Computed values

compound	space group	theory	average volume per atom [A^3/atom]	observed
Mg2CeLa	Fm-3m	PBEsol	28.5	-
V2NbTa2C5	Immm	SevenNet-l3i5 (machine-learned potential)	10.6	-
Sc2Se3	Pnma	SevenNet-l3i5 (machine-learned potential)	21.4	-
ordered W0.5Mo0.5Se1.5Te0.5	P2/m	MACE-MPA-0+D3(BJ) (machine-learned potential)	21.7	-
rock-salt CsH	Fm-3m	PBE	33.9	volume = 32.40 Å³/atom (diffraction)
Y2In	P63/mmc	vdW-DF-C09	27.2	volume = 28.26 Å³/atom (diffraction)
Na2AgSb	Cmcm	PBE	26.8	volume = 26.50 Å³/atom (diffraction)
Ta5W3	Im-3m	PBE	17.4	-
ordered In0.8Ga0.2As0.4Sb0.6	R3m	PBEsol	30.9	-
Pb2SeTe	R-3m	MACE-MPA-0 (machine-learned potential)	32.8	-
2H-CuGaO2	P63/mmc	MACE-MPA-0 (machine-learned potential)	11.5	CuGaO2 (R-3m): volume = 11.32 Å³/atom (diffraction)
h-TiAl2	-	PBE	15.9	volume = 16.09 Å³/atom (diffraction)
NiAl3	C2/m	EAM (force field)	13.9	-
In8Sb7As	Fmm2	PBEsol+D3	33.6	-
ordered ZnSe0.5Te0.5	P3m1	r2SCAN	25.6	-
CsCl-type VFe	-	PBEsol	11.6	volume = 12.32 Å³/atom (diffraction)